Computed values

DFT (PBEsol) gives CmS$_{2}$ (space group P2$_{1}$/m, monoclinic) (under uniaxial strain of +0.8% in the [001] direction) a magnetic moment per atom of 0.00 μB per atom.
BEEF-vdW predicts that Ni$_{5}$Pt$_{2}$Fe$_{2}$Mn (space group P4/mmm, tetragonal) (under uniaxial strain of +1% in the [100] direction) has a magnetic moment per atom of 1.22 μB per atom.
HSE06 hybrid DFT gives Fe$_{6}$Mn (space group C2/m, monoclinic) (remark: not the ground state; doubtful: it relaxed to a cell whose proportions differ from the given one's by over 8%) a magnetic moment per atom of 3.15 μB per atom.
DFT-LDA predicts that Pt$_{7}$Co (space group Fm-3m, cubic) (remark: doubtful) has a magnetic moment per atom of 0.44 μB per atom.
r2SCAN meta-GGA predicts that Pu2O2S (space group P-3m1) has a magnetic moment per atom of 2.00 μB per atom.
vdW-DF-cx gives CuSbF6 (space group R-3) a magnetic moment per atom of 0.00 μB per atom.
rSCAN predicts that Fe$_{4}$ReTi (space group F-43m, cubic) has a magnetic moment per atom of 1.72 μB per atom.
vdW-DF-cx predicts that IrCd$_{2}$O$_{4}$ (space group P2/m, monoclinic) (in the Mn$_{2}$IrO$_{4}$ lattice) has a magnetic moment per atom of 0.00 μB per atom.
r2SCAN meta-GGA predicts that Ni$_{12}$Fe$_{3}$Mn (space group P4/mmm, tetragonal) (under uniaxial strain of +1% in the [110] direction) has a magnetic moment per atom of 1.35 μB per atom.
r2SCAN meta-GGA gives MnZr$_{2}$S$_{4}$ (space group Fd-3m, cubic) (FM) a magnetic moment per atom of 0.59 μB per atom.
DFT (PBEsol) predicts that RuCoFeGe (space group P3m1, trigonal) (P3m1 atomic arrangement with 33% mixed pairs) has a magnetic moment per atom of 1.18 μB per atom. Experiment gives RuCoFeGe (F-43m) a saturation moment per atom of 1.25 μB (5 K, isothermal magnetisation).
r2SCAN meta-GGA predicts that Cr2WCo5 (space group Cmmm) (remark: doubtful) has a magnetic moment per atom of 0.40 μB per atom.
r2SCAN meta-GGA predicts that NpN2 (space group Fm-3m) has a magnetic moment per atom of 0.33 μB per atom.
DFT (PBEsol) predicts that FeAcSrO$_{4}$ (space group I4mm, tetragonal) (spin spiral, turn angle 120°) has a magnetic moment per atom of 0.00 μB per atom.
r2SCAN meta-GGA predicts that CrHf$_{2}$N (space group P6$_{3}$/mmc, hexagonal) (remark: not the ground state) has a magnetic moment per atom of 0.63 μB per atom.
WC gives MgFe$_{2}$MnN (space group P4/mmm, tetragonal) a magnetic moment per atom of 0.78 μB per atom.
WC gives Cu$_{3}$Fe$_{2}$Ge (space group P6$_{3}$/mmc, hexagonal) a magnetic moment per atom of 0.84 μB per atom.
WC gives PdFeZr$_{2}$ (space group P4/mmm, tetragonal) (spin spiral, turn angle 120°) a magnetic moment per atom of 0.00 μB per atom.
r2SCAN meta-GGA predicts that IrLaBa$_{2}$O$_{6}$ (space group C2/m, monoclinic) has a magnetic moment per atom of 0.20 μB per atom.
PBEsol+U gives CrGa$_{2}$TeO$_{8}$ (space group Cmmm, orthorhombic) a magnetic moment per atom of 0.17 μB per atom.
r2SCAN meta-GGA gives AgCuFe2O4 (space group P-6m2) a magnetic moment per atom of 1.25 μB per atom.
DFT (PBEsol) predicts that Co$_{3}$Ru (space group P-6m2, hexagonal) has a magnetic moment per atom of 1.00 μB per atom.
r2SCAN+rVV10 gives Fe$_{4}$C$_{2}$AsSe (space group P-6m2, hexagonal) a magnetic moment per atom of 0.80 μB per atom.
r2SCAN meta-GGA gives CrO (space group P4$_{2}$/mmc, tetragonal) ((001) in-plane biaxial strain of -0.8%) a magnetic moment per atom of 0.00 μB per atom.
HISS gives FeAl (space group Pm-3m) (remark: doubtful: the cells may be in different spin or electronic states, so their differences needn't come from the stated change) a magnetic moment per atom of 0.88 μB per atom.
DFT (PBEsol) predicts that Cu$_{9}$Au$_{2}$PtNi$_{3}$ (space group Cm, monoclinic) has a magnetic moment per atom of 0.05 μB per atom.
PBEsol+SOC predicts that ZrNiO$_{3}$ (space group R-3, rhombohedral) has a magnetic moment per atom of 0.40 μB per atom.
TASK gives O (space group P4$_{2}$/mnm, tetragonal) (at 1.5 GPa) a magnetic moment per atom of 1.00 μB per atom.
r2SCAN+rVV10 gives Fe10CoPd (space group C2/m) (-2% uniaxial strain along [010]) a magnetic moment per atom of 2.49 μB per atom.
r2SCAN meta-GGA predicts that Ni$_{4}$Pt$_{3}$ (space group Immm, orthorhombic) (spins antiparallel between neighbouring (110) planes) has a magnetic moment per atom of 0.00 μB per atom.
r2SCAN+SOC gives IrFe$_{4}$Ti (space group F-43m, cubic) (magnetic configuration: parallel) a magnetic moment per atom of 1.60 μB per atom.
r2SCAN meta-GGA predicts that Cu$_{2}$PdFe (space group I-4m2, tetragonal) (↑↑↓ spin order) has a magnetic moment per atom of 0.31 μB per atom.